PtAu₂Zn (Cmm2, No. 35) was studied in PET-OMat-S (machine-learned potential), where its cell volume per atom equals 16.3 Å³ per atom.

Within r²SCAN, Ag₂CdGeSe₂S₂ (C2, No. 5) is found to have an avg. distance from S to its 4 NNs of 2.464 Å and an avg. distance from Se to its 4 NNs of 2.598 Å.

PtAu₄ (I4/m, No. 87) (biaxial ε∥ = +1.5%, (100) plane) was studied in LDA, where its electronic DOS in a window of about ±0.2 eV centered on the Fermi energy equals 0.323 states/eV per atom, its E_strain equals 2.519 meV atom⁻¹ and its mean in-plane stress σ∥ (positive = tensile) equals 1.577 GPa.

ZrSn2S3Se3 (P3m1) was studied in optB88-vdW, where its ΔHf equals -0.78 eV atom⁻¹.

CsLiCdO2 (C2/m) was studied in r²SCAN (remark: without LO-TO splitting), where its highest phonon wavenumber at q = 0 (without LO–TO splitting) equals 497 cm⁻¹.

Within r²SCAN+D3(BJ), Li₂TeIBr₅ (Cm, No. 8) is found to have a harmonic average of the effective mass of holes over crystal directions of 0.829 mₑ, an ω_max(Γ) of the simulation cell of 271.8 cm⁻¹ and an enthalpy of mixing ΔH_mix from the P-31m end members Li₂TeI₆ and Li₂TeBr₆ of 3.359 meV atom⁻¹.

Ba₂CuO₃ (Immm, No. 71) (+1% axial strain along [001] at fixed cross-section) was studied in GGA-PBEsol, where its lowest Γ-point phonon frequency excluding acoustic modes (imaginary reported as negative) equals 87.68 cm⁻¹.

Within r²SCAN, K2Ag2SeTe (P-6m2) is found to have a ρ_calc of 4.687 g/cc, an average nearest-neighbor distance ⟨dNN⟩ of 2.971 Å, a unit-cell edge length a of 4.681 Å, a c-axis lattice parameter of 9.346 Å and a mean bond length between the K site and its 12 nearest neighbours of 3.573 Å.

2H beta-GaSe ([1-100] axis strained uniaxially by -1.5%) was studied in mTASK, where its calculated Eg^dir equals 2.574 eV. Experiment gives unstrained GaSe (P63/mmc) a smallest direct gap of 1.97 eV (powder, diffuse reflectance).

Rb₄RuO₄ (C2/m, No. 12) (sheared by +3.38% between the [100] and [010] axes) was studied in HSE, where its lowest Γ-point phonon frequency excluding acoustic modes (imaginary reported as negative) equals 71.01 cm⁻¹.

Within LDA, Ba₂AgO₃ (Immm, No. 71) (remark: without LO-TO splitting) is found to have a highest phonon wavenumber at q = 0 (without LO–TO splitting) of 533 cm⁻¹.

SrCaNBr (P-3m1, No. 164) was studied in r²SCAN+rVV10+SOC, where its calculated Eg^dir equals 2.388 eV.

TiGeSi₂O₈ (Immm, No. 71) (biaxial ε∥ = -0.8%, (001) plane) was studied in MACE-MPA-0 (machine-learned potential), where its E_strain equals 2.685 meV atom⁻¹ and its mean in-plane stress σ∥ (positive = tensile) equals -6.041 GPa.

Within r²SCAN, BaSr3Ga4Si4 (P-6m2) is found to have a ΔHf of -0.55 eV atom⁻¹.

Within PET-OMAD-S (machine-learned potential), BaAl₂ (Fd-3m, No. 227) is found to have a cell volume per atom of 24.8 Å³ per atom.

SrAsH (R3m) (on the lattice of SrPH) was studied in HSE, where its calculated band gap Eg equals 1.16 eV.

Within rVV10, Sr3Bi2Se6 (R-3m) (-1% uniaxial strain along [1-100]) (remark: without LO-TO splitting) is found to have a highest phonon wavenumber at q = 0 (without LO–TO splitting) of 192 cm⁻¹.

Within HSE, Hf₂FeCu (Fm-3m, No. 225) is found to have a cell volume per atom of 16.8 Å³ per atom.

Within r²SCAN+rVV10, NiAu (P4/nmm, No. 129) (at 2 GPa) is found to have a cell volume per atom of 13.7 Å³ per atom.

Within HSE, double perovskite Sr₂AlTaO₆ is found to have a unit-cell edge length a of 7.785 Å, a ρ_calc of 6.747 g/cc, an average nearest-neighbor distance ⟨dNN⟩ of 2.089 Å, a d_min(Sr–first shell) of 2.752 Å and a longest Sr–neighbour distance in the first coordination sphere of 2.752 Å. Experiment gives it a = 7.791 Å (double perovskite).

In2Sb2SeSTe4 (Cm) was studied in r²SCAN+D4, where its enthalpy of mixing ΔH_mix from the C2/m end members InSbSeTe₂ and InSbSTe₂ equals 3.379 meV atom⁻¹.

K₃AgBr₃I (Cm, No. 8) was studied in r²SCAN+SOC, where its cell volume per atom equals 36.1 Å³ per atom.

WC-type MoN (P-6m2, No. 187) was studied in r²SCAN, where its electronic DOS in a window of about ±0.2 eV centered on the Fermi energy equals 0.535 states/eV per atom, its mean Fermi speed equals 6.437 10⁵ m/s, its Voigt–Reuss–Hill shear modulus equals 180.8 GPa, its VRH Young's modulus equals 466.4 GPa, its c11 equals 637.5 GPa and its c12 equals 182.8 GPa. Experimentally, MoN (P63mc) has a shear modulus of 190 GPa (ultrasonic sound velocities).

Within LDA, half-Heusler TiCoAs (F-43m, No. 216) (at 8 GPa) is found to have a cell volume per atom of 13.3 Å³ per atom.